At the HISS level, Ni8Cd [I4/mmm] (remark: doubtful: the cell isn't fully relaxed) shows a cell volume per atom of 13.0 Å³ per atom.
According to PET-OMAD-S (machine-learned potential), B2Al5P7 [R3m] has a cell volume per atom of 17.9 Å³ per atom.
According to PET-OMAD-S (machine-learned potential), Cd2Si [Fm-3m] has a cell volume per atom of 21.5 Å³ per atom.
According to DFT (r2SCAN), HfZr2MoN4 [C2] has a cell volume per atom of 11.5 Å³ per atom.
According to MACE-MPA-0 (machine-learned potential), In6BAs7 [R3m] has a cell volume per atom of 27.6 Å³ per atom.
At the PET-OMAD-S (machine-learned potential) level, Pb3Ge6C [R3m] shows a cell volume per atom of 21.9 Å³ per atom.
According to PET-OMat-S (machine-learned potential), MgPtGa [I4mm] has a cell volume per atom of 16.3 Å³ per atom.
At the DFT (PBEsol) level, Sr5PbTe6 [P-31m] shows a cell volume per atom of 36.3 Å³ per atom.
At the SevenNet-0 (machine-learned potential) level, Rb2NbBr2I4 [I4/mmm] shows a cell volume per atom of 42.2 Å³ per atom.
According to DFT (PBEsol), CdGa4As4Se [R3m] has a cell volume per atom of 23.7 Å³ per atom.
At the DFT (PBEsol) level, SrMoTeO6 [P312] shows a cell volume per atom of 14.7 Å³ per atom.
According to DFT (r2SCAN), MnPd4 [P-1] (uniaxial [010] strain of +1%) has a cell volume per atom of 15.0 Å³ per atom.
At the DFT (r2SCAN) level, Mn5Fe2Ni7 [P4/mmm] shows a cell volume per atom of 12.2 Å³ per atom.
According to optPBE-vdW, Ta4Ge3P [R-3m] has a cell volume per atom of 17.9 Å³ per atom.
At the hybrid DFT (HSE06) level, SrMnCdP [P4/nmm] shows a cell volume per atom of 25.4 Å³ per atom.
According to DFT (r2SCAN), CaHgGe [P63mc] has a cell volume per atom of 23.3 Å³ per atom.
According to hybrid DFT (HSE06), EuMgBi2 [I4/mmm] has a cell volume per atom of 31.1 Å³ per atom.
At the DFT (PBEsol) level, YbH4P2 [I41/amd] shows a cell volume per atom of 15.4 Å³ per atom.
According to PET-OMAD-S (machine-learned potential), Ag5Cu3 [P2/m] ((001) plane strained biaxially by +0.8%) has a cell volume per atom of 14.8 Å³ per atom.
According to DFT (PBEsol), CsMg2Zn2Bi3 [R-3m] has a cell volume per atom of 31.4 Å³ per atom.
At the DFT (r2SCAN) level, Sc8Mn3SnN2 [Amm2] shows a cell volume per atom of 19.9 Å³ per atom.
At the DFT (r2SCAN) level, Li2BeSn [F-43m] shows a cell volume per atom of 14.9 Å³ per atom.
At the vdW-DF3-opt1 level, Ni3Zn3Ga2 [Pmmm] shows a cell volume per atom of 12.3 Å³ per atom.
At the HSE12s level, Ti5Ta [P-62m] (uniaxial [0001] strain of +1.2%) shows a cell volume per atom of 17.5 Å³ per atom.
According to DFT (PBEsol), Cd3Hg2ZnS6 [P3m1] has a cell volume per atom of 24.0 Å³ per atom.
According to DFT (r2SCAN), Cs4TaV3N8 [P-4m2] has a cell volume per atom of 19.0 Å³ per atom.
According to SOGGA, BaAg2SiSe2Te2 [Fmm2] has a cell volume per atom of 27.3 Å³ per atom.
According to r2SCAN+D3(BJ), Tilden's reagent [Pnma] (pressurized to 1 GPa) has a cell volume per atom of 16.8 Å³ per atom.
At the hybrid DFT (HSE06) level, CrMoAs2 [Pmc21] (pressurized to 12 GPa) shows a cell volume per atom of 13.9 Å³ per atom.
At the DFT (PBEsol) level, carobbiite (potassium fluoride) shows a cell volume per atom of 18.6 Å³ per atom. Experimentally, KF (Fm-3m) has a volume of 19.11 Å³/atom (diffraction).
At the DFT (PBEsol) level, ordered In0.5Ga0.5As [Cmmm] shows a cell volume per atom of 20.2 Å³ per atom.
At the DFT (PBEsol) level, AuCu2Mg [I-4m2] shows a cell volume per atom of 14.2 Å³ per atom.